At the r2SCAN level, CdV₂Te₄ (C2/m, No. 12) (with the lattice vectors of MgV₂Te₄) shows a net magnetic moment μ of 0.57 μB per atom. According to vdW-DF2, TaBTe (R3̄m, No. 166) has a density of states N(E) averaged over approximately EF ± 0.2 eV of 0.170 states/eV per atom. At the SevenNet-0 (machine-learned potential) level, InGa3NAs3 (Pm) (+1% biaxial strain in the (010) plane) (remark: without LO-TO splitting) shows a highest optical phonon frequency at Γ of 407 cm⁻¹. At the AM05 level, V₃NbN₄ (Pmm2, No. 25) (remark: doubtful: it includes the strain energy of another functional's geometry) shows a formation enthalpy of -1.20 eV/atom. At the r2SCAN level, Ag₂Ni₃In (R3̄m, No. 166) shows a density ρ of 9.608 g/cc, an average nearest-neighbor distance ⟨dNN⟩ of 2.587 Å, a lattice parameter a of 4.865 Å, a c-axis lattice parameter of 12.81 Å and a mean bond length between the Ag site and its 16 nearest neighbours of 2.962 Å. According to PBEsol, AuVS2 (R-3m) has a Debye temperature from elastic wave velocities of 340.7 K. At the LAK level, TiPtCuIn (F-43m) shows a calculated band gap Eg of 0.00 eV. At the PBEsol level, Sc₃Al₂N₅ (C2/m, No. 12) shows a mh* (harmonic average over directions) of 0.425 mₑ, a shear modulus (VRH average) of 159.2 GPa, a Hill Young's modulus EH of 386.0 GPa, a VRH Poisson's ratio of 0.212 and a polycrystalline longitudinal sound velocity of 10.11 km/s. At the SevenNet-0+D3(BJ) (machine-learned potential) level, laitakarite (Bi₄Se₃) shows a volume per atom of 30.1 A^3/atom. In the lab, Bi4Se3 (R-3m) shows a volume of 30.08 Å³/atom (diffraction). According to LDA, In₃Al₃P₅Sb (P3m1, No. 156) has a formation enthalpy of -0.31 eV/atom. According to r2SCAN, CsAgF₆ (R3̄m, No. 166) (at p = 1.5 GPa) (remark: doubtful: two programs disagree under PBEsol) has a double refraction (ne − no) of -0.033. At the optPBE-vdW level, Cs2Cu2Cl2IBr (Amm2) (+3% uniaxial strain along [001]) shows a calculated lowest direct band-gap energy E_dir of 1.647 eV. At the PBEsol+DMFT level, AuCoP (P4/nmm, No. 129) shows a largest local d moment surviving at long times in the paramagnet of 0.137 μ_B, a maximum instantaneous local moment of a d shell of 1.363 μ_B and a quasiparticle mass enhancement of 1.206. According to M06-2X, KBaSeBr (P4/mmm, No. 123) (with the lattice vectors of KBaSeCl) has a calculated lowest direct band-gap energy E_dir of 5.239 eV. At the PBEsol level, CsCdTlCl6 (P312) (+0.75% biaxial strain in the (0001) plane) shows a total energy per atom referenced to zero strain of 0.368 meV per atom and a mean in-plane normal stress in the tension-positive convention of 0.230 GPa. At the HSE06 level, AlB₃As₄ (R3m, No. 160) shows a calculated band gap Eg of 0.62 eV. According to SCAN+rVV10, TiIrGe (P6₃/mmc, No. 194) (remark: doubtful) has a density of states N(E) averaged over approximately EF ± 0.2 eV of 0.547 states/eV per atom. At the PBEsol level, Ba₂VO₄ (I4/mmm, No. 139) ((100) in-plane biaxial strain of +3%) shows a density of states N(E) averaged over approximately EF ± 0.2 eV of 0.418 states/eV per atom, a spin polarization near EF of 84.18 %, a largest atomic spin magnetic moment of 0.619 μ_B, a total energy per atom referenced to zero strain of 14.90 meV per atom and a mean in-plane normal stress in the tension-positive convention of 5.025 GPa. According to WC, barium titanium oxide (Amm2, No. 38) has a volume per atom of 12.7 A^3/atom. As measured, it has a volume of 12.85 Å³/atom (diffraction). At the PBEsol+D3 level, GeNH6F (R3m) shows a wavenumber of the lowest-lying optical phonon at the Brillouin zone centre (negative if imaginary) of -192.4 cm⁻¹. At the r2SCAN level, MnNi (Pmma, No. 51) (with the lattice vectors of MnPt) shows an average nearest-neighbor distance ⟨dNN⟩ of 2.649 Å and a mean bond length between the Ni site and its 12 nearest neighbours of 2.754 Å. According to r2SCAN, Sc2RuIr (P4/mmm) has a polycrystalline longitudinal sound velocity of 5.300 km/s, a shear sound speed (polycrystalline) of 2.843 km/s and a Debye temperature from elastic wave velocities of 371.5 K. At the HSE06 level, Zr₄PdAu (P4/mmm, No. 123) shows a bulk modulus of 128 GPa. According to r2SCAN, W₂AlC (P6₃/mmc, No. 194) (-2.25% equibiaxial strain in (101̄0), other strain components zero) has a density of states N(E) averaged over approximately EF ± 0.2 eV of 0.538 states/eV per atom, a total energy per atom referenced to zero strain of 24.42 meV per atom and a mean in-plane normal stress in the tension-positive convention of -13.97 GPa.